DFT results

Q: What does GGA-PBEsol give for CaGaIr2Y in #44 (+4.5% shear, axes [001] and [100])?
A: The computed band gap is 0.00 eV.

Task: estimate the LC-ωPBE result for ordered Ge0.125Si0.875 in #8 (remark: without LO-TO splitting).
Answer: highest zone-center phonon frequency 561 cm-1

Task: estimate the r²SCAN result for B3N4Sc in #115.
Answer: density 3.658 g/cm³, mean distance to the nearest neighbour 1.660 Å, lattice constant a 2.717 Å, lattice constant c 8.205 Å and mean distance from the Sc site to its 4 nearest neighbours 2.010 Å

Task: estimate the PET-OMat-S (machine-learned potential) result for Nb6MoZn in I4/mmm.
Answer: volume 17.6 Å³/atom

Task: estimate the GFN1-xTB (tight binding) result for AlGaInP3 in #156 ((0001) plane strained biaxially by +1.5%, remaining dimensions unchanged).
Answer: energy relative to the unstrained cell 5.002 meV/atom and mean in-plane stress, positive in tension 2.257 GPa

Q: What does HISS give for Ga8N5P3 in #156?
A: The computed band gap is 0.00 eV.

Q: What does r²SCAN give for Cd2SeO in Cm?
A: The mean distance from Se to its 4 nearest neighbours is 2.676 Å and the mean distance from O to its 4 nearest neighbours is 2.279 Å.

Q: What does r²SCAN give for CdHf5 in #123?
A: The lattice constant a is 3.160 Å, the lattice constant c is 13.22 Å, the density is 12.63 g/cm³, the mean distance to the nearest neighbour is 3.120 Å, the shortest distance from Hf to its first shell of neighbours is 3.110 Å and the longest distance from Hf to its first shell of neighbours is 3.185 Å.

Q: What does rVV10 give for MoSe3TeV in #156?
A: The formation energy is -0.50 eV/atom.

Task: estimate the r2SCAN+D3(BJ) result for BSTa in #166 (using the TaBSe cell parameters) (remark: without LO-TO splitting).
Answer: highest zone-center phonon frequency 652 cm-1

In the lab, P (Cmce) at ambient pressure shows a volume of 19.03 Å³/atom (293 K, diffraction).
Q: What does HSE06+D3 give for P (phosphorus) in #166 (at p = 6 GPa)?
A: The volume is 18.8 Å³/atom.

Q: What does r²SCAN give for AuPd4 in #71 (under biaxial strain of +1.5% in the (010) plane)?
A: The longest distance from Pd to its first shell of neighbours is 2.935 Å and the strain normal to the (010) plane is -2.562 %.

Task: estimate the SevenNet-0 (machine-learned potential) result for CaClO2Sb in #11.
Answer: shear modulus (Hill average) 17.96 GPa, Young's modulus (Hill average) 47.22 GPa, Poisson's ratio (Hill average) 0.314, longitudinal speed of sound in a polycrystal 4.142 km/s, transverse speed of sound in a polycrystal 2.155 km/s and elastic Debye temperature 265.9 K

In experiments on GeS2 (P42/nmc), a = 3.469, c = 10.975 Å (powder, Rietveld refinement). In experiments on GeS2 (phase not stated), the density is 3.01 g/cm³.
Q: What does r2SCAN+D3(BJ) give for GeS2 (germanium disulfide) in #137?
A: The lattice constant a is 3.472 Å, the lattice constant c is 10.99 Å, the density is 3.427 g/cm³ and the mean distance to the nearest neighbour is 2.233 Å.

Q: What does HSE12s give for rhombohedral bismuth (uniaxially strained by +3% along [1-100], zero transverse strain)?
A: The density of states within about 0.2 eV of the Fermi level is 0.056 states/eV per atom, the energy relative to the unstrained cell is 7.472 meV/atom and the uniaxial stress, positive in tension is 2.128 GPa.

Task: estimate the rev-vdW-DF2 result for LaMgZn2 in Amm2 (remark: doubtful: it includes the strain energy of another functional's geometry).
Answer: formation energy -0.22 eV/atom

Task: estimate the GFN1-xTB (tight binding) result for GeSi11 in #115 (remark: doubtful).
Answer: mean electron effective mass 0.37 m_e

Task: estimate the MACE-MPA-0 (machine-learned potential) result for As2CuMn2O8 in #2 (using the CuZn2As2O8 cell parameters) (remark: without LO-TO splitting).
Answer: highest zone-center phonon frequency 817 cm-1

Task: estimate the PET-OMAD-S (machine-learned potential) result for Al3Cu3Se8Si in #81.
Answer: volume 21.8 Å³/atom

Q: What does GGA-PBEsol give for TaPtGe in P21/m?
A: The mean distance from the Ta site to its 12 nearest neighbours is 2.831 Å.

Task: estimate the GGA-PBEsol result for V4As2CN in P-3m1.
Answer: lowest optical phonon at the zone centre (negative if imaginary) 125.6 cm⁻¹, resistivity from phonons at 300 K (in the basal plane) 42.88 μΩ cm, resistivity from phonons at 300 K (along c) 33.62 μΩ cm, electron-phonon coupling constant λ 0.640 and electrons' mean free path at 300 K 2.810 nm

As measured, unstrained InSe (gamma (layered), R3m) has a highest zone-centre phonon of 227 cm⁻¹ (Raman).
Q: What does PET-MAD-S 1.6+D3(BJ) (machine-learned potential) give for InSe in C2/m (+1.5% biaxial strain in the (100) plane, other dimensions held) (remark: doubtful: it relaxed to a cell whose proportions differ from the given one's by over 8%; without LO-TO splitting)?
A: The highest zone-center phonon frequency is 224 cm-1.

Q: What does HISS give for FeHfInIr in #216 (remark: doubtful)?
A: The computed band gap is 1.33 eV.

Task: estimate the HSE06+D3(BJ) result for CdSnS3 in R-3.
Answer: lowest optical phonon at the zone centre (negative if imaginary) 46.86 cm⁻¹

Task: estimate the MACE-MPA-0 (machine-learned potential) result for ordered CaHg0.5Zn1.5O3 in #156.
Answer: elastic constant C44 10.88 GPa, Poisson's ratio (Hill average) 0.398, longitudinal speed of sound in a polycrystal 4.723 km/s, transverse speed of sound in a polycrystal 1.946 km/s and elastic Debye temperature 264.4 K

Q: What does SCAN give for NiFe2ZnN in P4/mmm (remark: doubtful: it includes the strain energy of another functional's geometry)?
A: The formation energy is -0.16 eV/atom.

Q: What does TPSS give for F6MnSn in #225 (remark: not the ground state)?
A: The largest spin moment on one atom is 4.591 μB.

Q: What does r²SCAN give for RbK2TlBr4 in P2/m (+3.6% biaxial strain in the (001) plane)?
A: The lattice constant a is 8.487 Å, the lattice constant b is 4.905 Å, the lattice constant c is 7.944 Å, the density is 3.695 g/cm³, the mean distance to the nearest neighbour is 3.356 Å and the shortest distance from Rb to its first shell of neighbours is 3.438 Å.

Q: What does GGA-PBEsol give for CdZn2STe2 in I-4m2 (-1.5% uniaxial strain along [001])?
A: The volume is 26.5 Å³/atom.

Task: estimate the HSE result for Ba2O6ScTa in #123.
Answer: lowest optical phonon at the zone centre (negative if imaginary) 57.22 cm⁻¹

Task: estimate the r2SCAN+D4 result for C2BiO3 in C2/m (-2.4% biaxial strain in the (100) plane).
Answer: computed smallest direct gap 2.749 eV

Q: What does SevenNet-l3i5 (machine-learned potential) give for AgAs2Sc3Se2 in #115 (remark: without LO-TO splitting)?
A: The highest zone-center phonon frequency is 235 cm-1.